{"formula": "CdCl2-type cobalt(II) chloride", "sg": "R-3m", "case": "atomically thin sheet, 1-layer", "xc": "mTASK", "largest atomic spin magnetic moment [μB]": 2.746}
{"formula": "CsMg4Bi3", "sg": "P4/mmm", "case": "neutral Bi vacancy (4-fold site), 32-atom cell", "xc": "HISS", "remark": "doubtful: the run may have ended in a false, metastable or unconverged electronic or spin state", "largest atomic spin magnetic moment [μB]": 0.023}
{"formula": "Ca2MnSnSe4", "sg": "P2/m", "case": "V_{Ca}⁰ (site 2 of 2), simulation box of 32 atoms", "xc": "r2SCAN", "largest atomic spin magnetic moment [μB]": 4.632}
{"formula": "ScCoP", "sg": "P31m", "xc": "WC", "remark": "doubtful: the result may owe much to the strain of another method's geometry", "largest atomic spin magnetic moment [μB]": 0.569}
{"formula": "InCrO3", "sg": "Pnma", "case": "(100) surface, 8.0 Å film", "xc": "r2SCAN", "remark": "not the ground state", "largest atomic spin magnetic moment [μB]": 2.546}
{"formula": "rhombohedral BFO", "xc": "LDA", "largest atomic spin magnetic moment [μB]": 3.487, "measured": "ordered moment 3.9 μB (for Fe, give or take 0.2, including the spin that spreads onto neighbouring oxygen, at 5 K, by inelastic neutron scattering, on a single crystal)"}
{"formula": "Li2MoOF5", "sg": "Cm", "xc": "N12", "largest atomic spin magnetic moment [μB]": 0.864}
{"formula": "(11-20) CsReCl6 surface", "sg": "R-3", "case": "4.7 Å thick film", "xc": "PBEsol", "largest atomic spin magnetic moment [μB]": 1.236}